TiSrN₂ (100) surface (space group P4/nmm), 5.8 Å film | HSE | calculated E_g^dir 2.410 eV; vs measured: bulk TiSrN2 (P4/nmm): band gap 1.63 eV (polycrystal, optical absorption edge)
RuSrO₃ (space group C222₁) | GGA-PBEsol | near-Fermi-level density of states (DOS, window half-width ≈ 0.4 eV) 0.602 states/eV per atom
Al₂AgAu₂Mg (101̄0) surface (space group P3̄m1), 11.6 Å film | N12 (remark: doubtful: it includes the strain energy of another functional's geometry) | γ_surf 1.31 J/m²
Co3Ni2Al5 (space group P4/mmm), (110) surface, 8.0 Å film | HSE | electron work function 4.76 eV
α-AuTi, germanium-on-titanium substitution (Ge_Ti), 1 in 16 | HSE | near-Fermi-level density of states (DOS, window half-width ≈ 0.4 eV) 0.381 states/eV per atom
SnNb₃S₆ (space group P6₃22), vanadium-on-niobium substitution (site 2 of 2), 1 in 12 | HISS | near-Fermi-level density of states (DOS, window half-width ≈ 0.4 eV) 0.263 states/eV per atom
ZrTi₂CrN₄ (space group I4/mmm), neutral zirconium vacancy (V_Zr), 32-atom cell | MGGAC (remark: doubtful) | net spin magnetization integrated over the cell 9.584 μB
NbNi2Al (space group P63/mmc) | r²SCAN | E_f -0.47 eV per atom
Cu5Si (space group Cm), neutral Si-on-Cu antisite (site 3 of 5), 36-atom cell | LDA | near-Fermi-level density of states (DOS, window half-width ≈ 0.4 eV) 0.286 states/eV per atom
Sn₃O₄ (space group Pbam), neutral oxygen vacancy (V_O) (site 2 of 2), 42-atom cell | HSE | calculated largest gap near E_F 1.336 eV | calculated ε(lowest unoccupied) − ε(highest occupied) 1.336 eV; vs measured: Sn3O4 (phase not stated): optical gap 2.62 eV (hydrothermally grown microspheres)
Zn₂MgSSe₂ (space group Cm), arsenic-on-selenium substitution (As_Se) (site 3 of 4), 1 in 8 | HSE | calculated ε(lowest unoccupied) − ε(highest occupied) 0.000 eV
Cu₃Ca₂Ge (space group P6₃/mmc), gallium-on-germanium substitution (Ga_Ge), 1 in 6 | HSE | near-Fermi-level density of states (DOS, window half-width ≈ 0.4 eV) 0.322 states/eV per atom